{"compound": "GeFe4O7", "space_group": "No. 143", "method": "PBE+U", "lattice parameter a [angstrom]": 7.935, "c-axis lattice parameter [angstrom]": 4.969}
{"compound": "beta-iron monoboride", "space_group": "No. 62", "system": "-0.8% equibiaxial strain in (001)", "method": "DFT-r2SCAN", "magnetization M [μB/atom]": 0.91, "experimental value": "unstrained FeB (Pnma): saturation moment per atom 0.549 μB (powder, magnetometry)"}
{"compound": "cesium auride", "space_group": "No. 221", "system": "-0.75% uniaxial deformation along [111]", "method": "PET-OMAD-S (machine-learned potential)", "strain energy [meV/atom]": 0.177, "stress along the uniaxial loading direction (positive for tension) [GPa]": -0.205}
{"compound": "MgCuPBr", "space_group": "No. 123", "method": "PBEsol+D3(BJ)", "remark": "doubtful: it includes the strain energy of another functional's geometry", "ΔEf [eV atom⁻¹]": -0.30}
{"compound": "HfTaTi2O8", "space_group": "Pmmm", "method": "DFT-PBEsol", "remark": "doubtful: the cells may be in different spin or electronic states, so their differences needn't come from the stated change", "D(E) averaged from about 0.4 eV below to about 0.4 eV above EF [states/eV per atom]": 0.434}
{"compound": "TiGeSi2O8", "space_group": "No. 156", "system": "external pressure of 15 GPa", "method": "rigid-ion Morse (force field)", "V/N [Å³/atom]": 17.5}
{"compound": "CaSrTi2O6", "space_group": "Pmm2", "method": "r²SCAN+rVV10", "calculated band gap Eg [eV]": 2.39}
{"compound": "InAl4P2As3", "space_group": "No. 160", "system": "-1% uniaxial deformation along [0001]", "method": "PET-OMAD-S (machine-learned potential)", "strain energy [meV/atom]": 0.820, "stress along the uniaxial loading direction (positive for tension) [GPa]": -1.161}
{"compound": "CoNiSi", "space_group": "No. 216", "method": "DFT-PBEsol", "density ρ [g/cc]": 6.478, "mean distance to the closest neighbouring atom [angstrom]": 2.298, "lattice parameter a [angstrom]": 5.306, "avg. NN distance at the Co site (4 neighbors) [angstrom]": 2.298}
{"compound": "MoWSe4", "space_group": "No. 164", "system": "-1.2% uniaxial deformation along [11-20]", "method": "GFN1-xTB (tight binding)", "mh* (harmonic average over directions) [m0]": 0.815, "strain energy [meV/atom]": 1.326, "stress along the uniaxial loading direction (positive for tension) [GPa]": -1.864}
{"compound": "InGa5Te6", "system": "sheet", "method": "r²SCAN+D3(BJ)", "ionization potential (IP) [eV]": 5.28}
{"compound": "GaAlO3", "space_group": "No. 148", "system": "+1.6% equibiaxial strain in (0001)", "method": "mBJ", "calculated minimum direct energy gap [eV]": 5.406, "experimental value": "GaAlO3 (alloy, R-3c): band gap 6.45 eV (film, XPS energy-loss onset)"}
{"compound": "ZrTaNb2N4", "space_group": "P3m1", "system": "-1.2% biaxial strain in the (0001) plane", "method": "DFT-r2SCAN", "calculated band gap Eg [eV]": 0.00}
{"compound": "Sr2ZrRuO6", "space_group": "No. 53", "method": "DFT-PBE", "density ρ [g/cc]": 5.782, "mean distance to the closest neighbouring atom [angstrom]": 2.134, "lattice parameter a [angstrom]": 5.723, "b-axis length [angstrom]": 8.077, "c-axis lattice parameter [angstrom]": 5.760, "avg. NN distance at the Ru site (6 neighbors) [angstrom]": 2.037}
{"compound": "Zr4TiC2N3", "space_group": "No. 139", "method": "DFT-r2SCAN", "V/N [Å³/atom]": 12.0}
{"compound": "Ba4FeNiO8", "space_group": "No. 7", "method": "DFT-PBEsol", "D(E) averaged from about 0.4 eV below to about 0.4 eV above EF [states/eV per atom]": 0.382, "spin polarization near the Fermi level [%]": 35.69, "maximum local spin moment [μ_B]": 2.765}
{"compound": "AlB3N4", "space_group": "P-43m", "system": "+3% uniaxial strain along [111]", "method": "SevenNet-0 (machine-learned potential)", "strain energy [meV/atom]": 10.26, "stress along the uniaxial loading direction (positive for tension) [GPa]": 15.37}
{"compound": "SrPd2As2", "space_group": "No. 139", "method": "DFT-PBE", "V/N [Å³/atom]": 20.5}
{"compound": "CuSnO2", "space_group": "No. 99", "system": "+1.5% uniaxial deformation along [100]", "method": "PBE+D3(BJ)", "c-axis lattice parameter [angstrom]": 4.004, "density ρ [g/cc]": 5.913, "mean distance to the closest neighbouring atom [angstrom]": 2.035, "minimum first-shell distance around Sn [angstrom]": 2.256, "longest Sn–neighbour distance in the first coordination sphere [angstrom]": 2.272, "mean ε_trans [%]": -0.771}
{"compound": "CuCrO2", "space_group": "C2/m", "system": "-0.5% biaxial strain in the (001) plane", "method": "DFT-PBEsol", "V/N [Å³/atom]": 10.4, "experimental value": "unstrained CuCrO2 (R-3m): volume 10.91 Å³/atom (diffraction)"}
{"compound": "TiNbN2", "space_group": "No. 123", "system": "-2.4% (001) biaxial strain, out-of-plane dimension fixed", "method": "DFT-PBEsol", "mean distance to the closest neighbouring atom [angstrom]": 2.103, "minimum first-shell distance around N [angstrom]": 2.103, "longest N–neighbour distance in the first coordination sphere [angstrom]": 2.142}
{"compound": "GeSi5N8", "space_group": "R-3m", "system": "at 6 GPa", "method": "GFN1-xTB (tight binding)", "V/N [Å³/atom]": 9.0}
{"compound": "Zr4CAs4", "space_group": "No. 139", "system": "-1.2% equibiaxial strain in (001)", "method": "DFT-PBEsol", "V/N [Å³/atom]": 25.6}
{"compound": "Y2InGaO6", "space_group": "No. 146", "system": "with the lattice vectors of Sc2InGaO6", "method": "DFT-PBEsol", "mean distance to the closest neighbouring atom [angstrom]": 1.992, "avg. NN distance at the Y site (6 neighbors) [angstrom]": 2.198}